First-principles data

| compound | symmetry | functional | result | experimental value |
|---|---|---|---|---|
| Hf3NbZn8 | P3m1 | r²SCAN | magnetic moment at the Nb site 0.77 μB | - |
| monoclinic Cr2RuRh intermetallic | Cm, No. 8 | r²SCAN | magnetic moment at the Ru site 0.09 μB | - |
| tetragonal Ti4ZnBi2 intermetallic | I4/mcm, No. 140 | r²SCAN | magnetic moment at the Ti site 0.93 μB; magnetic moment at the Bi site -0.07 μB | - |
| monoclinic K3CmBr6 | P21/c, No. 14 | r2SCAN+rVV10 | Cm local moment m_Cm 6.74 μB | - |
| monoclinic CsCuInCl6 (cesium copper indium chloride) | C2, No. 5 | r2SCAN+U+rVV10 | magnetic moment at the Cu site 0.61 μB | - |
| orthorhombic RbNa2MoF6 (rubidium sodium molybdenum fluoride) | Pnnm, No. 58 | r2SCAN+U | magnetic moment at the Mo site 1.71 μB | - |
| Cs2PdAs | Cmcm | r2SCAN+rVV10 | magnetic moment at the Pd site 0.17 μB; magnetic moment at the As site 0.13 μB | - |
| orthorhombic AmPt intermetallic | Cmcm, No. 63 | r²SCAN | magnetic moment at the Am site 6.31 μB; magnetic moment at the Pt site -0.10 μB | - |
| monoclinic FePt intermetallic | C2/m, No. 12 | r²SCAN | magnetic moment at the Fe site 3.25 μB; magnetic moment at the Pt site 0.39 μB | FePt (P4/mmm): ordered moment 2.8 μB (for Fe, by neutron diffraction, on a bulk sample) |
| monoclinic CsCu3MnSe4 (cesium copper manganese selenide) | P21/m, No. 11 | r²SCAN | magnetic moment at the Mn site 3.61 μB | - |
| triclinic Ba7Cr(BO3)6 | P-1, No. 2 | r2SCAN+U | magnetic moment at the Cr site 1.82 μB | - |
| tetragonal SrLa14Mg intermetallic | P4/mmm, No. 123 | r²SCAN | magnetic moment at the Sr site 0.06 μB | - |
| YMgBi2 | P4/nmm | r2SCAN+rVV10 | magnetic moment at the Y site 0.16 μB | - |
| tetragonal MnPd14Cu intermetallic | P4/mmm, No. 123 | r²SCAN | magnetic moment at the Mn site 4.17 μB; magnetic moment at the Cu site 0.04 μB | - |
| Fe6IrGa | R-3m | r²SCAN | magnetic moment at the Ir site 0.92 μB; magnetic moment at the Ga site -0.10 μB | - |
| rhombohedral CsIn2NpBr6 (cesium indium neptunium bromide) | R3, No. 146 | r2SCAN+rVV10 | magnetic moment at the Np site 3.75 μB | - |